formula; symmetry; functional; volume [Å³/atom]; experimental value
ZrCoNiAl; F-43m, No. 216; DFT-PBE; 14.2; -
CsFeTiO4; P63, No. 173; r2SCAN+U; 19.2; -
CaU3N6; P-3m1, No. 164; DFT (r2SCAN); 13.6; -
EuSbSiO6; P312, No. 149; DFT (r2SCAN); 12.0; -
LaNi3Ga2; P6/mmm, No. 191; DFT (r2SCAN); 15.6; -
Cr2Se2BrCl; Pmm2; r2SCAN+rVV10; 22.5; -
Mg2VO3; Cm, No. 8; DFT (r2SCAN); 9.5; -
PbGeTeS; Pc, No. 7; DFT-PBE; 28.1; -
Na5Al4F17; Imm2, No. 44; DFT (r2SCAN); 12.0; -
Li3V2Si2O10; Cm; r2SCAN+U; 10.6; -
SrCO3; Pmmn, No. 59; DFT-PBE; 15.1; SrCO3 (Pnma): volume = 12.84 Å³/atom (diffraction)
OsSi; Pm-3m; DFT-PBE; 12.9; OsSi (P213): volume = 13.22 Å³/atom (diffraction)
Cs2PdI6; Fm-3m; DFT (r2SCAN); 42.5; -
TlCu(BF4)F2; P21/m, No. 11; DFT (r2SCAN); 14.6; -
SrLaCu2O4; I4/mmm, No. 139; DFT-PBE; 13.6; -
Zr2Fe12Si5; C2, No. 5; DFT (r2SCAN); 12.8; -
Co3Si2O5(OH)4; P31m; r2SCAN+rVV10; 9.8; -
Sc2Ti3Ni9In5; C2, No. 5; DFT (r2SCAN); 15.0; -
LiVF3; Pnc2, No. 30; r2SCAN+rVV10; 10.2; -
Be3OF4; Amm2, No. 38; DFT (r2SCAN); 9.3; -
La2MgZrO6; P21/c; hybrid DFT (HSE06); 13.2; -
NaLa2(CO3)3F; P-6m2; r2SCAN+rVV10; 12.0; -
ReFe3Si2; P-3m1, No. 164; DFT (r2SCAN); 11.8; -
CuTa2O6; Immm, No. 71; DFT-PBE; 12.1; -
Ag2AuSbS3; Cc, No. 9; r2SCAN+rVV10; 22.3; -
Be2Ti2N3; R-3m; DFT (r2SCAN); 8.2; -
SrCaSi2N4; C2, No. 5; DFT (r2SCAN); 12.6; -
YCo4Ga; Cmmm, No. 65; DFT-PBE; 14.4; -
Sr3TeS2; C2/m, No. 12; DFT (r2SCAN); 30.8; -
K2CoMnO4; P4mm, No. 99; DFT (r2SCAN); 14.4; -
HgPt(CN)2; I4/mmm, No. 139; r2SCAN+rVV10; 16.0; -
Mn3RhB; P4mm, No. 99; DFT-PBE; 11.9; -